- P2O2Se (space group I4/mmm), at the lattice parameters of P2O2S: r2SCAN meta-GGA calculated band gap 0.00 eV
- Al2O3 (space group R3m), ε_biax = -0.75% in the (0001) plane: DFT (PBEsol) (remark: without LO-TO splitting) top optical phonon 869 cm⁻¹ [measured: unstrained Al2O3 (corundum, R-3c): highest zone-centre phonon = 751 cm⁻¹ (ceramic, Raman backscattering)]
- PbTe (space group P63/mmc): DFT (PBEsol) (remark: doubtful: it includes the strain energy of another functional's geometry) energy relative to the rocksalt structure 41.02 meV/atom
- Li3NbS2Te2 (space group Cmm2): PET-OMat-S (machine-learned potential) (remark: without LO-TO splitting) top optical phonon 404 cm⁻¹
- ordered W0.5Mo0.5S2 (space group P-6m2): SCAN mean electron mass 0.64 electron masses
- Ge2BiSbTe5 (space group R3m), under an applied pressure of 6 GPa: optB88-vdW volume 29.2 Å³ per atom
- BaZn2 (space group Imma): DFT (PBE) density of states within about 0.2 eV of the Fermi level 0.672 states/eV per atom
- W2S3Se (space group P-6m2): PBE+D3(BJ) energy relative to the P3m1 order 1.968 meV/atom
- NiCu2Zn (space group P4/mmm), +3% uniaxial strain along [001], other dimensions held: DFT (PBE) lowest optical phonon at the zone centre (negative if imaginary) 145.6 cm⁻¹
- Na2Mn2PAs (space group P4mm), spins alternating (110) planes: AM05 net moment 0.00 μB per atom
- AlMoN2 (space group P-3m1): PET-OMat-S (machine-learned potential) volume 9.3 Å³ per atom
- W3ReFe8 (space group P3m1): SevenNet-0 (machine-learned potential) shear modulus (Hill average) 79.60 GPa, Young's modulus (Hill average) 216.6 GPa, elastic constant C11 397.9 GPa, elastic constant C12 207.5 GPa, elastic constant C13 178.0 GPa, elastic constant C33 407.4 GPa
- MgSiBi2 (space group P3m1): DFT (PBEsol) volume 33.2 Å³ per atom
- CdSnSTe (space group R3m): DFT-LDA volume 24.6 Å³ per atom
- TiPtSi (space group F-43m), +1% uniaxial strain along [001], other dimensions held: RPBE energy relative to the unstrained cell 1.157 meV/atom, uniaxial stress, positive in tension 2.110 GPa
- Ti2Si3C3Sn2 (space group R3m): TPSS calculated band gap 0.00 eV
- ordered AlSe0.75S0.25 (space group P3m1): PET-OMAD-S+D3(BJ) (machine-learned potential) (remark: without LO-TO splitting) top optical phonon 469 cm⁻¹
- HfMoCP (space group P3m1): PET-OMAD-S (machine-learned potential) elastic constant C44 139.8 GPa, Poisson's ratio (Hill average) 0.262, longitudinal speed of sound in a polycrystal 6.149 km/s, transverse speed of sound in a polycrystal 3.492 km/s, elastic Debye temperature 486.6 K
- Ni4In (space group P-6m2): DFT (PBEsol) density 9.210 g/cm³, mean distance to the nearest neighbour 2.487 Å, lattice constant a 2.727 Å, lattice constant c 19.57 Å, mean distance from the Ni site to its 12 nearest neighbours 2.602 Å
- HgZnS2 (space group P3m1): DFT-LDA hole mass (harmonic mean over directions) 0.145 m_e, shear modulus (Hill average) 23.57 GPa, Young's modulus (Hill average) 63.79 GPa, elastic constant C11 97.78 GPa, elastic constant C12 55.55 GPa
- GeSb2Te4 (space group I-4m2): DFT (PBEsol) volume 30.7 Å³ per atom
- K2PtCl6-type Rb2ZrCl6: r2SCAN meta-GGA shear modulus (Hill average) 7.87 GPa, Young's modulus (Hill average) 20.00 GPa, elastic constant C11 22.28 GPa, elastic constant C12 10.69 GPa, elastic constant C44 9.66 GPa
- spinel CdAl2O4 (space group Fd-3m), uniaxial [001] strain of +1.6%, laterally clamped: DFT (PBEsol) (remark: doubtful) hole mass (harmonic mean over directions) 1.019 m_e
- paraelectric LiTaO3: LDA (VWN) calculated smallest direct gap 3.184 eV [measured: LiTaO3 (R3c): smallest direct gap = 4.9 eV (298 K)]
- W3MoSe12 (space group P4), at 2 GPa: PBE+D3(BJ) change in volume -8.090 %
- InRuSn4 (space group I4/mcm): r2SCAN meta-GGA bulk modulus 74 GPa
- Ga2AlSb3 (space group P3m1): BLYP volume 32.0 Å³ per atom
- GeS, 2D slab, strained +1% along both in-plane axes: PBEsol+D3(BJ) (remark: doubtful: it relaxed to a cell whose proportions differ from the given one's by over 8%) ionization potential 4.84 eV
- VHfCN (space group P4/mmm): DFT (PBEsol) (remark: doubtful) net moment 0.00 μB per atom
- VP2 (space group P6/mmm): r2SCAN meta-GGA volume 12.9 Å³ per atom
- TiMo3N4 (space group P-6m2), ε_biax = +1% in the (11-20) plane: r2SCAN meta-GGA volume 10.1 Å³ per atom
- 3R-MoS2 (space group R3m): MACE-MPA-0+D3(BJ) (machine-learned potential) lowest optical phonon at the zone centre (negative if imaginary) 290.4 cm⁻¹